Calculated properties

Crystal & Symmetry & System & Functional & Remark & Result & experiment \\
\hline
IrNi2PtTi2Zn2 & P-4m2, no. 115 & - & HSE & - & E_form -0.6 eV/atom & - \\
B4P3As & I-42m & -2% uniaxial strain along [001] & DD-RSH-CAM & - & calculated VBM–CBM gap 1.5 eV & - \\
Br2HfI4In2 & C2/m, no. 12 & -3% biaxial strain in the (100) plane & HSE12s & - & calculated minimum direct band gap 2.804 eV & - \\
AgGaP2Se6 & P-31c, no. 163 & - & r²SCANh & - & calculated VBM–CBM gap 1.5 eV & AgGaP2Se6 (α, orthorhombic, Pbca): band gap = 2.6 eV \\
Sn3As2Se6 & P-3 & - & PET-MAD-S 1.6 (machine-learned potential) & - & bulk modulus B0 33 GPa & - \\
Ca2O6SrU & R-3, no. 148 & - & GGA-PBEsol & - & low-frequency dielectric constant 12 & - \\
CoPbRh2 & I4/mmm, no. 139 & - & LDA & - & bulk modulus B0 211 GPa & - \\
C3CrTiW & P3m1, no. 156 & - & GGA-PBEsol & - & cell volume per atom 10 Å³ per atom & - \\
MnFe2Zn & P4/mmm & - & SevenNet-0 (machine-learned potential) & - & E_form 0.0 eV/atom & - \\
InPSc2 & R-3m, no. 166 & - & GAM & - & electronic density of states near the Fermi level (within about 0.2 eV) 0.602 states/eV per atom; mean Fermi velocity ⟨vF⟩ 4.197 10⁵ m/s & - \\
stannite Cu2GeHgS4 & - & -2% uniaxial strain along [100] & r²SCAN+D3(BJ)+SOC & - & cell volume per atom 19 Å³ per atom & unstrained Cu2GeHgS4 (I-42m): volume = 19.84 Å³/atom (diffraction) \\
HfPtSSe3 & Cm, no. 8 & - & LDA & doubtful: it includes the strain energy of another functional's geometry & E_form -0.9 eV/atom & - \\
LuNi2 Laves phase & Fd-3m, no. 227 & - & optPBE-vdW & - & cell volume per atom 15 Å³ per atom & volume = 14.69 Å³/atom (diffraction) \\
BaO3Pd & P6_3/mmc, no. 194 & - & HSE & - & electron effective mass m* 0.96 m_0 & - \\
B2GaIn4P7 & Imm2, no. 44 & +3% biaxial strain in the (010) plane & GGA-PBEsol & - & cell volume per atom 21 Å³ per atom & - \\
AsAu2GaSe4 & I-4, no. 82 & - & HSE & - & cell volume per atom 26 Å³ per atom & - \\